Simulation summary

Calculations on Ag2 Fe1 Ge1 Se4 [Pmn21] with r²SCAN yield a root mean square displacement (RMSD) of Ge along the crystallographic a axis at 298 K of 0.111 angstrom, a r.m.s. amplitude of vibration of germanium parallel to the b axis at 298 K of 0.115 angstrom, a Ge c-axis RMS displacement at 298 K of 0.111 angstrom, a root mean square displacement (RMSD) of Se along the crystallographic a axis at 298 K of 0.134 angstrom, a r.m.s. amplitude of vibration of selenium parallel to the b axis at 298 K of 0.125 angstrom and a Se c-axis RMS displacement at 298 K of 0.125 angstrom.
Calculations on defect chalcopyrite ZnGa2S4 with HSE yield an ion-clamped dielectric constant of 5.26, a refractive index of 2.29, a refractive index anisotropy (Δn) of 0.022, a sub-gap reflectivity R of 0.154 and an electronic polarizability αe of 20.5 Å³ per formula unit.
With r2SCAN+SOC, we obtain for CB electrons in Mg6 S1 Se5 [C2/m] a Seebeck coefficient (1e+18 cm⁻³ doping, 900 K) of -587 uV/K, a Seebeck coefficient (1e+19 cm⁻³ doping, 900 K) of -389 uV/K, a Seebeck coefficient (1e+20 cm⁻³ doping, 900 K) of -201 uV/K and a Seebeck coefficient (1e+21 cm⁻³ doping, 900 K) of -62 uV/K.
Calculations on Ca1 N4 Sr2 W1 [Pmn21] with r²SCAN yield a frequency ω of the strongest infrared-active mode of 646 cm^-1, a highest infrared intensity among the vibrational modes of 1879 km/mol, an infrared intensity sum of 7422 km/mol and a wavenumber of the highest-lying longitudinal polar phonon of 891 cm^-1.
With r²SCAN, we obtain for La1 O4 Y1 [Cm] (T = 300 K) a κph ∥ a of 9.2 W/(m K), a lattice thermal conductivity along the b axis of 9.2 W/(m K) and a c-axis lattice thermal conductivity of 7.0 W/(m K).
With r²SCAN, we obtain for dolomite CaMg(CO3)2 [R-3] (T = 600 K) a 50% quantile of the κL-weighted phonon frequency distribution for a 100 nm grain size of 104 cm^-1 and a 90% quantile of the κL-weighted phonon frequency distribution for a 100 nm grain size of 262 cm^-1.
Calculations on free holes in Ag1 Ca1 F6 Ga1 [P-31c] with r2SCAN+SOC (remark: The holes are so heavy that they may hop rather than move in bands, which the calculation assumes) yield a Seebeck coefficient (1e+18 cm⁻³ doping, 600 K) of 848 uV/K, a Seebeck coefficient (1e+19 cm⁻³ doping, 600 K) of 649 uV/K, a Seebeck coefficient (1e+20 cm⁻³ doping, 600 K) of 451 uV/K and a Seebeck coefficient (1e+21 cm⁻³ doping, 600 K) of 251 uV/K.
Measurements on Ba2 Cu2 La1 O8 Ta1 (P4/mmm) find a volume of 13.55 Å³/atom (diffraction). With r²SCAN, we obtain for Ba2 Cu2 La1 O8 Ta1 [P4/mmm] an average volume per atom of 13.6 Å^3/atom.